DFT results

compound & symmetry & case & functional & remark & result & expt. \\
\hline
monoclinic InSBr & C2/m, No. 12 & - & DFT-LDA & doubtful: it includes the strain energy of another functional's geometry & E_form -0.84 eV/atom & - \\
rhombohedral La2Rh & R-3m, No. 166 & - & GGA-PBEsol & doubtful: it relaxed to a cell whose proportions differ from the given one's by over 8% & θD from elastic constants 146.2 K & - \\
hexagonal MgAu2Al & P6_3/mmc, No. 194 & - & DFT-LDA & - & volume 17.3 Å3/atom & - \\
hexagonal Sn2CGe & P6_3mc, No. 186 & ε_biax = -3.6% in the (10-10) plane & HSEsol & - & volume 20.3 Å3/atom & - \\
hexagonal NaLa2C3O9F & P-6m2, No. 187 & - & SevenNet-l3i5 (machine-learned potential) & - & lowest optical phonon frequency at Γ (imaginary shown as negative) 69.91 cm⁻¹ & - \\
PbBi2S4 & R-3m & - & rVV10 & without LO-TO splitting & top zone-centre optical mode 243 cm⁻¹ & - \\
tetragonal CaMgPtGe2 & I-4m2, No. 119 & - & PET-OMat-S (machine-learned potential) & - & E_form -0.63 eV/atom & - \\
rhombohedral ordered TiPtGe0.5Sn0.5 & R3m, No. 160 & - & PET-OMAD-S (machine-learned potential) & - & E_form -0.86 eV/atom & - \\
triclinic Bi4O7 & P-1, No. 2 & ε_biax = +1% in the (001) plane & r²SCAN & - & calculated band gap 1.53 eV & unstrained Bi4O7 (P-1): band gap 1.89 eV (optical gap quoted from earlier work) \\
cubic MgF2 & Fd-3m, No. 227 & - & HSE06+BSE & - & Eb (lowest direct exciton) 3.212 eV; excitation energy of the lowest-lying bright excitonic state 5.877 eV; index of refraction n at a wavelength of 589 nm accounting for electron-hole attraction 1.229 & MgF2 (P42/mnm): refractive index 1.35 (at 4000 nm) \\
tetragonal ordered Cs0.5Rb0.5CaAs & P4mm, No. 99 & - & r²SCAN & - & lowest optical phonon frequency at Γ (imaginary shown as negative) 46.31 cm⁻¹; directionally averaged lattice thermal conductivity κL at 300 K 1.468 W/(m K); κL perpendicular to c at 300 K 1.883 W/(m K); κph ∥ c at 300 K 0.639 W/(m K); average lattice thermal conductivity of the isotopically pure crystal at 300 K 1.488 W/(m K) & - \\
trigonal Ca3SSe2 & P-3m1, No. 164 & - & r²SCAN & - & volume 25.2 Å3/atom & - \\
rhombohedral Ir4SbAs3Se4 & R3, No. 146 & - & r²SCAN & doubtful & electron effective mass m* 1.06 m_0 & - \\
tetragonal Cr5Al & P4/mmm, No. 123 & - & DFT-LDA & - & net magnetic moment μ 0.00 Bohr magnetons per atom & - \\
cubic Ru2Si & Fm-3m, No. 225 & at 4 GPa & optB88-vdW & without LO-TO splitting & top zone-centre optical mode 391 cm⁻¹ & - \\
tetragonal ZnAl2S4 & P-42m, No. 111 & - & HSE & - & theoretical density 2.830 g/cm3; nearest-neighbor distance averaged over all atoms 2.281 angstrom; cell length a 5.176 angstrom; length of lattice vector c 5.422 angstrom; average distance from the Zn site to its 4 nearest neighbors 2.351 angstrom & ZnAl2S4 (β', P63mc): density 2.63 g/cm³ (298 K) \\